Computed values

Formula; Space group; System; Functional; Result; expt.
Ru2Ni; P-3m1; +1.6% (0001) biaxial strain; r²SCAN; "DOS within ~0.2 eV of E_F 1.383 states/eV per atom; avg. Fermi velocity v_F 3.673 10⁵ m/s; Drude plasma energy ħω_p averaged over directions 7.336 eV; free-carrier plasma energy in the ab plane 7.916 eV; Drude plasma frequency for light polarized along c 6.009 eV; ρ_0λ averaged over transport directions 4.477 10⁻¹⁶ Ω m²"; -
MgCeSn; I4/mmm; +2% (100) biaxial strain; LDA+SOC; "DOS within ~0.2 eV of E_F 3.407 states/eV per atom; largest atomic spin magnetic moment 0.700 μB; maximum absolute m_orb over all atomic sites 0.850 μB"; unstrained MgCeSn (Pnma): ordered moment 1.45 μB (for Ce, 2 K, neutron powder diffraction)